First-principles data

* tetragonal CaLaFe<sub>4</sub>Ge<sub>4</sub> in P4/mmm: HSEsol average DOS within approximately ±0.2 eV of the Fermi level 0.386 states/eV per atom, spin polarization near the Fermi level -36.51 %, maximum site-projected spin moment 3.090 μB
* rhombohedral Ni<sub>3</sub>Te<sub>4</sub> in R-3m: rev-vdW-DF2 average DOS within approximately ±0.2 eV of the Fermi level 0.531 states/eV per atom
* rhombohedral HfZr<sub>4</sub>CN<sub>4</sub> in R3m: DFT (PBEsol) average DOS within approximately ±0.2 eV of the Fermi level 0.308 states/eV per atom
* tetragonal Sr<sub>2</sub>Co<sub>2</sub>GeSi in P4mm: HSE06 hybrid DFT average DOS within approximately ±0.2 eV of the Fermi level 0.380 states/eV per atom
* tetragonal Ti<sub>7</sub>Bi in I4/mmm, +1.5% (110) biaxial strain: DFT-LDA (remark: doubtful: the average over energy may be far from the value at the Fermi level itself, and can even change the other way) average DOS within approximately ±0.2 eV of the Fermi level 1.389 states/eV per atom
* A15 V<sub>3</sub>Sn: DFT-LDA average DOS within approximately ±0.2 eV of the Fermi level 1.664 states/eV per atom
* MgInSnSb in P4mm, +1.5% uniaxial strain along [001], other dimensions held: DFT-LDA (remark: doubtful) average DOS within approximately ±0.2 eV of the Fermi level 0.421 states/eV per atom, average band velocity magnitude at E<sub>F</sub> 8.951 10⁵ m/s
* TaV7 in I4/mmm: rev-vdW-DF2 average DOS within approximately ±0.2 eV of the Fermi level 1.708 states/eV per atom
* tetragonal Mo<sub>8</sub>Ni in I4/mmm, using the V<sub>8</sub>Ni cell parameters: HSE06 hybrid DFT average DOS within approximately ±0.2 eV of the Fermi level 0.590 states/eV per atom
* tetragonal MoRuCo<sub>2</sub> in I4/mmm, using the TaRuCo<sub>2</sub> cell parameters: WC average DOS within approximately ±0.2 eV of the Fermi level 1.240 states/eV per atom, average band velocity magnitude at E<sub>F</sub> 2.451 10⁵ m/s, maximum site-projected spin moment 0.000 μB
* TaPt5 in P-62m: BEEF-vdW average DOS within approximately ±0.2 eV of the Fermi level 0.726 states/eV per atom
* tetragonal LaNiRhSn<sub>2</sub> in P4/nmm, -1.5% (001) biaxial strain: r2SCAN meta-GGA (remark: doubtful) average DOS within approximately ±0.2 eV of the Fermi level 0.452 states/eV per atom
* hexagonal europium in P6<sub>3</sub>/mmc: HSE12s average DOS within approximately ±0.2 eV of the Fermi level 1.221 states/eV per atom, spin polarization near the Fermi level 39.57 %, Hill shear modulus 5.41 GPa, polycrystalline Young's modulus (Hill) 14.01 GPa, elastic tensor component C<sub>11</sub> 20.52 GPa, elastic tensor component C<sub>12</sub> 12.08 GPa [experiment: Eu (Im-3m): shear modulus 7.9 GPa, Young's modulus 18.2 GPa (CRC handbook value)]
* tetragonal TiNi<sub>6</sub>As in P4/mmm: LAK average DOS within approximately ±0.2 eV of the Fermi level 0.564 states/eV per atom
* NbMn2Te6 in C2/m, -0.8% biaxial strain in the (010) plane: rVV10 average DOS within approximately ±0.2 eV of the Fermi level 0.460 states/eV per atom, spin polarization near the Fermi level -37.12 %, maximum site-projected spin moment 2.536 μB, strain energy per atom 0.703 meV per atom, average in-plane stress (tensile positive) -0.579 GPa
* monoclinic Ca<sub>3</sub>Ag<sub>2</sub>AsP<sub>3</sub> in Cm: r2SCAN meta-GGA average DOS within approximately ±0.2 eV of the Fermi level 0.444 states/eV per atom
* monoclinic Nb<sub>6</sub>Cr in C2/m, +3% biaxial strain in (010), no Poisson relaxation: DFT (PBEsol) average DOS within approximately ±0.2 eV of the Fermi level 1.350 states/eV per atom, strain energy per atom 34.88 meV per atom, average in-plane stress (tensile positive) 10.86 GPa
* trigonal SbAl<sub>3</sub>N<sub>2</sub>P<sub>2</sub> in P3m1: WC average DOS within approximately ±0.2 eV of the Fermi level 0.186 states/eV per atom
* tetragonal Ti<sub>2</sub>NiZn<sub>5</sub> in I4/mmm, +1% biaxial strain in (110), no Poisson relaxation: HSE06 hybrid DFT average DOS within approximately ±0.2 eV of the Fermi level 0.485 states/eV per atom, strain energy per atom 2.108 meV per atom, average in-plane stress (tensile positive) 2.323 GPa
* tetragonal CoPt<sub>6</sub>In in P4/mmm, +1% (001) biaxial strain: optB88-vdW+SOC (remark: not the ground state) average DOS within approximately ±0.2 eV of the Fermi level 1.093 states/eV per atom, maximum site-projected spin moment 1.909 μB, maximum on-site orbital magnetic moment (absolute value) 0.054 μB
* cubic Be<sub>5</sub>Fe in F-43m, uniaxial strain ε = +1.5% along [001]: optB88-vdW+SOC average DOS within approximately ±0.2 eV of the Fermi level 0.540 states/eV per atom, maximum site-projected spin moment 1.261 μB, maximum on-site orbital magnetic moment (absolute value) 0.106 μB
* tetragonal TiPd<sub>2</sub> in I4/mmm, at 10 GPa: DFT (PBEsol) average DOS within approximately ±0.2 eV of the Fermi level 0.661 states/eV per atom, average band velocity magnitude at E<sub>F</sub> 3.437 10⁵ m/s
* Hf2TiRu in P4/mmm, +1.5% biaxial strain in the (001) plane: r2SCAN meta-GGA average DOS within approximately ±0.2 eV of the Fermi level 1.250 states/eV per atom, average band velocity magnitude at E<sub>F</sub> 2.956 10⁵ m/s, average in-plane stress (tensile positive) 3.722 GPa
* tetragonal TiRh<sub>4</sub>Al<sub>5</sub> in P4/mmm, -1.5% (001) biaxial strain: DFT (PBEsol) average DOS within approximately ±0.2 eV of the Fermi level 0.329 states/eV per atom, strain energy per atom 5.154 meV per atom, average in-plane stress (tensile positive) -3.898 GPa
* monoclinic InB<sub>3</sub>As<sub>4</sub> in Cm: DFT (PBEsol) average DOS within approximately ±0.2 eV of the Fermi level 0.217 states/eV per atom
* NiAs-type aluminum monophosphide in P6<sub>3</sub>/mmc, -2.25% (11-20) biaxial strain: MS2 average DOS within approximately ±0.2 eV of the Fermi level 0.092 states/eV per atom
* hexagonal Hf<sub>2</sub>AlO in P6<sub>3</sub>/mmc: PBEsol+U average DOS within approximately ±0.2 eV of the Fermi level 0.550 states/eV per atom
* tetragonal VFeNi<sub>2</sub> in P4/mmm: BEEF-vdW (remark: doubtful) average DOS within approximately ±0.2 eV of the Fermi level 0.836 states/eV per atom, average band velocity magnitude at E<sub>F</sub> 1.968 10⁵ m/s, spin polarization near the Fermi level -92.24 %, maximum site-projected spin moment 1.913 μB
* monoclinic Ta<sub>2</sub>Ru in C2/m, uniaxial strain ε = -2.4% along [100]: r2SCAN meta-GGA average DOS within approximately ±0.2 eV of the Fermi level 0.662 states/eV per atom, strain energy per atom 6.050 meV per atom, σ (uniaxial, tension positive) -4.979 GPa
* ZrPtSe3Te in Cm: rev-vdW-DF2 average DOS within approximately ±0.2 eV of the Fermi level 0.273 states/eV per atom
* hexagonal Fe<sub>6</sub>AlGaB in P-6, FM ordering: MS-PBEl average DOS within approximately ±0.2 eV of the Fermi level 0.618 states/eV per atom, spin polarization near the Fermi level -49.49 %, maximum site-projected spin moment 2.496 μB
* tetragonal Nb<sub>8</sub>Re in I4/mmm: DFT (PBEsol) average DOS within approximately ±0.2 eV of the Fermi level 1.091 states/eV per atom, Hill shear modulus 38.94 GPa, polycrystalline Young's modulus (Hill) 109.7 GPa, elastic tensor component C<sub>11</sub> 292.3 GPa, elastic tensor component C<sub>12</sub> 143.3 GPa, elastic tensor component C<sub>13</sub> 159.8 GPa